DFT results

SevenNet-l3i5 (machine-learned potential) predicts that HfSiO4 (hafnium(IV) silicate) (No. 65) (remark: without LO-TO splitting) has a highest-frequency Γ mode without LO–TO splitting of 803 1/cm. Measurements on HfSiO4 (I41/amd) find a highest zone-centre phonon of 1018 cm⁻¹ (Raman spectroscopy).

r²SCAN+D3(BJ) predicts that In3AlGa2P6 (No. 157) (+2% biaxial strain in the (0001) plane) has a softest optical mode frequency at q = 0 (negative if unstable) of 68.55 1/cm.